Computed values

compound & symmetry & case & method & result & lab value \\
\hline
cubic Ba2BiTaO6 & Fm-3m & - & PBEsol & relative total energy (Amm2 phase taken as zero) -106.6 meV atom⁻¹ & - \\
alpha-sodium borohydride & F4̄3m & - & HSE06@PBE & theoretical lowest direct band-gap energy E_dir 8.095 eV & - \\
orthorhombic zirconium tantalum silicide (ZrTaSi₂) & Pmmm & - & PBE & B0 144 GPa & - \\
tetragonal IrCo₂Ni intermetallic & P4/mmm & 12 GPa & PBE & unit-cell edge length a 2.564 Å; c lattice constant 6.920 Å; density ρ 13.46 g/cm^3; average nearest-neighbour interatomic distance 2.477 Å; minimum first-shell coordination distance d_min of Ir 2.564 Å; d_max from Ir to its first coordination shell 2.566 Å & - \\
monoclinic NbSe₂Br₂ & C2/m & +3.6% biaxial strain parallel to (001), zero out-of-plane strain & r2SCAN+D3(BJ)-ATM & electron band mass 0.65 mₑ & - \\
InGaAl2Sb4 & P-4m2 & - & PBE & elastic stiffness constant C33 69.21 GPa; elastic stiffness constant C44 32.61 GPa & - \\
orthorhombic Mg₄H₇F & Amm2 & under uniaxial strain of -1.5% in the [010] direction & PBEsol & unit-cell edge length a 6.050 Å; lattice parameter b 6.236 Å; c lattice constant 6.392 Å; density ρ 1.698 g/cm^3; average nearest-neighbour interatomic distance 1.918 Å; minimum first-shell coordination distance d_min of H 1.903 Å & - \\
trigonal ordered CdS₀.₅Se₀.₅ & P3m1 & (112̄0) in-plane biaxial strain of +3% & PBE & E(ε) − E(0) 11.60 meV atom⁻¹; average of the two in-plane principal stresses (tension taken as positive) 2.210 GPa & - \\
CaGa2Se4 & I-4 & - & PW91 & B0 27 GPa & - \\
trigonal CdZn₂Mg₃S₃Se₃ & P31m & under uniaxial strain of +1.2% in the [0001] direction & HSE06@PBE & theoretical Eg 2.77 eV & - \\
tetragonal magnesium tin oxide (MgSnO₂) & P4mm & - & vdW-DF2 & electron band mass 0.36 mₑ & - \\
Ag3PS3 & R3c & - & PBE & E_form -0.11 eV atom⁻¹ & - \\
rhombohedral lead bismuth tantalum oxide (Pb₂BiTaO₆) & R3̄ & under uniaxial strain of +1% in the [112̄0] direction & MACE-MPA-0 (machine-learned potential) & E(ε) − E(0) 0.384 meV atom⁻¹; uniaxial stress σ (positive in tension) 0.798 GPa & - \\
hexagonal TiSiC₂ & P6₃mc & (112̄0) in-plane biaxial strain of -0.8% & PBE & unit-cell edge length a 3.178 Å; c lattice constant 10.64 Å; density ρ 3.546 g/cm^3; average nearest-neighbour interatomic distance 1.929 Å; minimum first-shell coordination distance d_min of Si 1.901 Å; d_max from Si to its first coordination shell 1.930 Å & - \\
monoclinic ZrSi₂O₆ & C2 & - & PBE0@PBE & theoretical Eg 7.76 eV & - \\
brookite (titanium dioxide) & - & - & Buckingham (force field) & V/N 10.6 Å^3/atom & volume = 10.72 Å³/atom (diffraction) \\
monoclinic ordered Cd₀.₂₅Zn₀.₇₅O & Cm & under uniaxial strain of -1% in the [100] direction & RPBE & electron band mass 0.10 mₑ & - \\
orthorhombic NiRuGeSi & Pmn2₁ & under uniaxial strain of -1% in the [100] direction & PBEsol & V/N 13.2 Å^3/atom & - \\
InS (indium monosulfide) & - & isolated sheet, fixed InSe cell & PW91 & EA 5.19 eV & - \\
rhombohedral lanthanum hafnium oxide (La₄Hf₃O₁₂) & R3̄ & - & PBE & theoretical lowest direct band-gap energy E_dir 4.305 eV & - \\
tetragonal TaBiYKO₆ & P4mm & - & PBE & E_form -2.37 eV atom⁻¹ & - \\
In2SeS & P-6m2 & +3% biaxial strain in the (0001) plane & LDA (VWN) & theoretical Eg 0.00 eV & - \\
orthorhombic PdAuSn₈ intermetallic & C222 & +2% biaxial strain parallel to (001), zero out-of-plane strain & PBE & average of the two in-plane principal stresses (tension taken as positive) 2.024 GPa & - \\
trigonal hafnium platinum selenide (HfPtSe₄) & P3̄m1 & - & PBE & density of states within about 0.2 eV of the Fermi energy 0.095 states/eV per atom & - \\